Computed values

Formula	Space group	Case	Theory	Remark	Result	experiment
O5 Ti1 W1	Amm2, No. 38	+0.8% [010] uniaxial strain	BLYP	-	volume 14 Å³/atom	-
Ba1 O3 Ti1	Amm2, No. 38	-	DFT-LDA	-	energy of formation -3.7 eV/atom	Ba1 O3 Ti1 (P4mm): formation enthalpy = -1660 kJ/mol, or -3.441 eV/atom (298 K, Barin's thermochemical tables)
Al3 Cu1 In2 O8	Cm, No. 8	biaxially strained by -1.5% in the (001) plane	MACE-MPA-0 (machine-learned potential)	-	volume 11 Å³/atom	-
S1 Sc4 Se1 Te4	C2/m, No. 12	-	r²SCAN	doubtful: it includes the strain energy of another functional's geometry	energy of formation -1.5 eV/atom	-
InAl2P3	Pmm2	-	GW (G₀W₀@PBEsol)	-	computed smallest direct gap 2.146 eV	-
O6 Re1 W1	P4/mmm, No. 123	biaxially strained by -3.6% in the (001) plane	GGA-PBEsol	-	volume 13 Å³/atom	-
Ag	Fm-3m	-	GGA-PBE	-	density of states within about 0.2 eV of the Fermi level 0.275 states/eV per atom; mean Fermi velocity 13.94 10⁵ m/s; shear modulus (Hill average) 27.42 GPa; Young's modulus (Hill average) 74.73 GPa; elastic constant C11 110.6 GPa; elastic constant C12 81.06 GPa	shear modulus = 30.3 GPa (293 K, isotropic aggregate), Young's modulus = 76 GPa (fcc, annealed), C11 = 120 GPa (fcc, single crystal, 298 K), C12 = 93 GPa (cubic, single crystal, 298 K, adiabatic)
Ba3 In2 O6	I4/mmm, No. 139	-2.4% (100) biaxial strain, out-of-plane dimension fixed	GGA-PBE	-	mean electron mass 0.33 m_e	-
Al1 Ga1 In2 O4	P-31m, No. 162	-	MACE-MPA-0 (machine-learned potential)	-	volume 13 Å³/atom	-
CuPt-ordered InGaAs2	R3m	+1.2% biaxial strain in the (0001) plane	GGA-PBEsol	without LO-TO splitting	top optical phonon 246 cm-1	-
Ru2 Si1	Pnma, No. 62	biaxially strained by +2% in the (100) plane	GGA-PBEsol	-	computed band gap 0.0 eV	-
Bi2 O2 Se1	I4/mmm, No. 139	-	DFT-LDA	-	volume 18 Å³/atom	volume = 18.49 Å³/atom (diffraction)
Al1 Ga1 N2	P3m1, No. 156	biaxially strained by +1.5% in the (0001) plane	B3LYP	-	computed band gap 4.4 eV	-
rutile TiO2	-	-2.4% [001] uniaxial strain	GFN1-xTB (tight binding)	-	volume 9 Å³/atom	unstrained TiO2 (P42/mnm): volume = 10.41 Å³/atom (diffraction)
Al2 As4 B1 In1	Pm, No. 6	-2.4% [100] uniaxial strain	DFT-LDA	-	longest distance from In to its first shell of neighbours 2.553 Å; mean transverse strain 0.848 %	-
Ge1 O4 Si1	C2, No. 5	using the SnSiO4 cell parameters	DFT-LDA	doubtful	computed smallest direct gap 4.061 eV	-